Task: estimate the PBE result for the yttrium gallium nitride YGa$_2$N$_3$ [P$\bar{3}$m1] (remark: without LO-TO splitting).
Answer: highest phonon wavenumber at q = 0 (without LO–TO splitting) 597 cm^-1

Q: What does SevenNet-l3i5 (machine-learned potential) give for Ba3Si2 [P43212]?
A: The ΔE$_f$ is -0.34 eV atom⁻¹.

Q: What does GFN1-xTB (tight binding) give for beta-gallium mononitride (remark: without LO-TO splitting)?
A: The highest phonon wavenumber at q = 0 (without LO–TO splitting) is 409 cm^-1.
Experiment gives it a highest zone-centre phonon of 552 cm⁻¹.

Task: estimate the PBEsol result for intermetallic Fe$_2$Ni [P$\bar{3}$m1] (under biaxial strain of +0.75% in the (10$\bar{1}$0) plane).
Answer: N(E) within ~0.2 eV of E$_F$ 1.285 states/eV per atom, mean Fermi velocity ⟨v$_F$⟩ 2.587 10⁵ m/s, electron spin polarization in an energy window around E$_F$ -55.15 %, highest spin magnetic moment among all atomic sites 2.445 μ_B, E$_{strained}$ − E$_{unstrained}$ 1.049 meV atom⁻¹ and avg. in-plane stress (+ = tension) 2.269 GPa

Q: What does revTPSS give for MnSiCO [Cm] (under biaxial strain of -0.75% in the (001) plane)?
A: The hole effective mass (harmonic mean over directions) is 1.125 m0 and the highest spin magnetic moment among all atomic sites is 4.132 μ_B.

Task: estimate the r²SCAN result for Hg$_3$S$_2$Te [P3m1].
Answer: V/N 29.3 Å³/atom

Task: estimate the rev-vdW-DF2 result for Si3C2Ge [P3m1] (at 2 GPa) (remark: doubtful: the average over energy may be far from the value at the Fermi level itself, and can even change the other way).
Answer: N(E) within ~0.4 eV of E$_F$ 0.217 states/eV per atom

Q: What does LDA give for the titanium tantalum oxide TiTaO$_4$ [P$\bar{4}$m2] (with the lattice vectors of ScTaO$_4$)?
A: The magnetic moment per atom is 0.13 μB per atom.

Q: What does WC give for rock-salt indium mononitride [Fm$\bar{3}$m]?
A: The longitudinal acoustic velocity (polycrystalline average) is 6.090 km s⁻¹, the v$_t$ (polycrystal) is 3.489 km s⁻¹ and the θ$_D$ from the mean sound velocity is 496.4 K.
In experiments on InN (P63mc), the Debye temperature is 660 K (calorimetric, fit over narrow temperature range, heat capacity Debye fit).

Q: What does HSE06 give for vacancy-ordered double perovskite Rb2TeCl6 [Fm-3m]?
A: The calculated band gap E$_g$ is 3.49 eV.
Experiment gives it an optical gap of 2.38 eV (300 K, diffuse reflectance).

Task: estimate the CHGNet 0.3.0+D3(BJ) (machine-learned potential) result for HfZr3O8 [Amm2].
Answer: V/N 11.3 Å³/atom

Task: estimate the PET-MAD-S 1.6 (machine-learned potential) result for SiSn [P6$_3$mc].
Answer: K$_0$ 59 GPa

Task: estimate the PBEsol result for cadmium(II) telluride [Fm$\bar{3}$m] (with the lattice vectors of MnTe).
Answer: avg. NN distance r$_{NN}$ 2.801 Å and average nearest-neighbor distance at the 6-coordinate Cd site 2.801 Å

Task: estimate the PBE result for rutile plumbic oxide.
Answer: V/N 14.8 Å³/atom
When it is measured, the volume is 13.87 Å³/atom (diffraction).

Q: What does MACE-MPA-0 (machine-learned potential) give for the gallium aluminum oxide GaAl$_3$O$_6$ [R3] (under biaxial strain of -0.75% in the (0001) plane) (remark: without LO-TO splitting)?
A: The highest phonon wavenumber at q = 0 (without LO–TO splitting) is 719 cm^-1.

Task: estimate the GFN1-xTB (tight binding) result for 3R-moly disulfide [R3m] (remark: doubtful: it relaxed to a cell whose proportions differ from the given one's by over 8%).
Answer: V/N 17.8 Å³/atom
Experimentally, it has a volume of 17.68 Å³/atom (diffraction).

Task: estimate the PBE+D3(BJ) result for ZrSe2 [P-3m1] (+2% uniaxial strain along [1-100]).
Answer: E$_{strained}$ − E$_{unstrained}$ 2.946 meV atom⁻¹ and uniaxial stress (tension positive) 2.090 GPa

Task: estimate the PBEsol result for CdZn$_3$Se$_2$Te$_2$ [Pm].
Answer: average electron effective mass 0.07 m0

Q: What does PBEsol give for the lead cadmium selenide Pb$_6$CdSe$_7$ [R$\bar{3}$m] (with the lattice vectors of Pb$_6$ZnSe$_7$)?
A: The avg. NN distance r$_{NN}$ is 2.978 Å and the average nearest-neighbor distance at the 6-coordinate Cd site is 2.842 Å.

Task: estimate the PBEsol result for Sn2Ge5Pb [P3m1].
Answer: ΔE$_f$ 0.11 eV atom⁻¹

Q: What does r²SCAN give for CrSnNbO6 [R3]?
A: The magnetic moment per atom is 0.11 μB per atom.

Task: estimate the PBEsol result for Cd$_5$Zn$_5$S$_2$Te$_8$ [Cm] ((100) plane strained biaxially by +2%, remaining dimensions unchanged) (remark: doubtful: the gap is so narrow that the bands may be inverted).
Answer: average electron effective mass 0.07 m0

Q: What does PET-OMat-S (machine-learned potential) give for the chromium silicide Cr$_2$Si [P$\bar{3}$m1] (under biaxial strain of -0.8% in the (11$\bar{2}$0) plane)?
A: The V/N is 11.8 Å³/atom.

Task: estimate the PBEsol result for chalcopyrite beryllium silicon nitride (remark: doubtful: it includes the strain energy of another functional's geometry).
Answer: ΔE$_f$ -1.37 eV atom⁻¹